Calculated properties

formula  symmetry  system  measured  theory  remark  result
tetragonal SnNiAg$_{2}$  P4/nmm  -  -  HSE  doubtful: it relaxed to a cell whose proportions differ from the given one's by over 8%  volume 16.7 Å3/atom
BaMgAl3  I-4m2  -  -  HISS  -  volume 25.0 Å3/atom
Co6LiZnGa4  I4/mmm  -0.5% biaxial strain in the (100) plane  -  SevenNet-l3i5 (machine-learned potential)  -  E$_{strain}$ 0.497 meV per atom; mean in-plane stress (negative in compression) -1.376 GPa
Ti5Ru3  Im-3m  -  -  r²SCAN  -  DOS within ~0.2 eV of E$_{F}$ 0.548 states/eV per atom; spin polarization near E$_{F}$ 16.42 %; Voigt–Reuss–Hill shear modulus 88.12 GPa; modulus of elasticity (Hill average) 229.0 GPa; c$_{11}$ 338.0 GPa; c$_{12}$ 116.7 GPa
orthorhombic Cd$_{3}$MgO$_{4}$  Pmmm  +3% biaxial strain in the (001) plane, other dimensions held  -  HSE12s  -  theoretical lowest direct band-gap energy E$_{dir}$ 1.502 eV
rhombohedral CrMgBr$_{6}$  R-3  -  -  OFR2  -  net magnetization 0.25 μB per atom
Hg4ZnSe4Te  Imm2  -1% biaxial strain in the (001) plane  -  r²SCAN  -  longest Hg bond length in the first coordination shell 2.806 Å; strain component in the direction normal to (001) 1.397 %
tetragonal carbon diselenide  P4$_{2}$/mnm  at 1.5 GPa  -  DFT-LDA  doubtful  directionally averaged hole effective mass (harmonic mean) 0.580 m_0
tetragonal Pb$_{4}$SnCGe$_{4}$  I-4m2  -  -  WC  -  theoretical energy gap 0.00 eV
PbMoO4  I41/amd  -  -  r2SCAN+rVV10  -  electron effective mass m* 0.89 m_0
monoclinic In$_{2}$TlCsICl$_{3}$  Cm  -  -  r²SCAN  doubtful  directionally averaged hole effective mass (harmonic mean) 1.212 m_0
trigonal CrVP  P-31m  -  -  GGA-PBEsol  -  c$_{33}$ 232.3 GPa; c$_{44}$ 61.18 GPa; ν$_{VRH}$ 0.320; polycrystalline longitudinal elastic wave velocity v$_{l}$ 5.915 km s⁻¹; speed of sound (shear waves, polycrystal) 3.041 km s⁻¹; Debye temperature from elastic constants 424.0 K
triclinic Tl$_{4}$Cs$_{4}$Te$_{4}$SeS  P-1  -2.25% biaxial strain in the (001) plane  -  r²SCAN  -  E$_{strain}$ 3.152 meV per atom; mean in-plane stress (negative in compression) -0.503 GPa
orthorhombic K$_{2}$SiAsP  Ima2  -0.8% uniaxial strain along [001]  -  MACE-MPA-0 (machine-learned potential)  -  volume 28.6 Å3/atom
NbTe4  P4/mcc  -1.5% biaxial strain in the (100) plane  -  PBEsol+DMFT  -  largest screened d-shell local moment in the paramagnetic phase 0.117 μB; largest instantaneous d-electron local moment 1.738 μB; quasiparticle mass enhancement 1.053
α-lead dioxide  Pbcn  -  PbO2 (β, P42/mnm): optical gap 1.7 eV  HSE12  -  theoretical energy gap 0.46 eV
Cd2Ta3O8  C2/m  -  -  GGA-PBEsol  -  volume 13.2 Å3/atom
monoclinic WNbGe$_{2}$Si$_{2}$  C2/m  at 10 GPa  -  SCAN  -  DOS within ~0.2 eV of E$_{F}$ 0.240 states/eV per atom
cubic RbCs$_{2}$AsF$_{6}$  Fm-3m  +1.2% biaxial strain in the (110) plane  -  GGA-PBEsol  -  volume 21.0 Å3/atom
TiNb3Co7Ag  R3m  -  -  PET-OMat-S (machine-learned potential)  -  Voigt–Reuss–Hill shear modulus 94.48 GPa; modulus of elasticity (Hill average) 240.9 GPa; c$_{11}$ 327.4 GPa; c$_{12}$ 125.0 GPa; c$_{13}$ 107.6 GPa; c$_{33}$ 276.7 GPa
rhombohedral Hg$_{2}$CdS$_{2}$Se  R3m  -  -  r²SCAN  -  bulk modulus B 56 GPa
tetragonal CuPt$_{4}$Ni$_{3}$  P4/mmm  at 10 GPa  -  PBEsol+DMFT  -  theoretical energy gap 0.00 eV
tetragonal In$_{2}$Al$_{3}$As$_{4}$Bi  I-4m2  -  -  HSE  -  theoretical energy gap 0.90 eV
PbCdF4  C2/m  on the lattice of PbCuF4  -  r²SCAN  -  bulk modulus B 63 GPa
cubic SiSn  F-43m  +1.5% biaxial strain in the (111) plane  -  r²SCAN  -  softest optical mode frequency at q = 0 (negative if unstable) 338.2 cm⁻¹
orthorhombic AlMg$_{2}$  Pnma  -  -  SevenNet-l3i5 (machine-learned potential)  -  bulk modulus B 42 GPa
tetragonal AlGaFe  P4$_{2}$/mmc  -  -  GGA-PBEsol  not the ground state  volume 15.0 Å3/atom
AlGeTaO6  P42nm  -  -  SevenNet-0 (machine-learned potential)  -  formation energy per atom -2.50 eV atom⁻¹
monoclinic TiZr$_{7}$Si$_{8}$  Cm  -  -  r²SCAN  -  volume 17.3 Å3/atom
alpha-silver gallium oxide  R-3m  +0.75% biaxial strain in the (0001) plane  unstrained AgGaO2 (3-layer polytype, R-3m): a = 2.989, c = 18.523 Å (powder XRD)  HSE  -  a 3.025 Å; cell parameter along the c axis 18.52 Å; density 7.113 g cm⁻³; average distance from each atom to its closest neighbor 2.030 Å; minimum distance from Ag to its nearest neighbors 2.095 Å; longest Ag bond length in the first coordination shell 2.095 Å
tetragonal MoFeMn$_{8}$Ti$_{10}$  I4/mmm  -  -  GGA-PBEsol  -  density 6.871 g cm⁻³; average distance from each atom to its closest neighbor 2.550 Å; a 4.177 Å; cell parameter along the c axis 29.64 Å; average distance from the Mo site to its 8 nearest neighbors 2.607 Å
rhombohedral cobalt(III) selenide  R-3  -  -  PBEsol+DMFT  -  largest screened d-shell local moment in the paramagnetic phase 0.513 μB; largest instantaneous d-electron local moment 1.466 μB; quasiparticle mass enhancement 1.441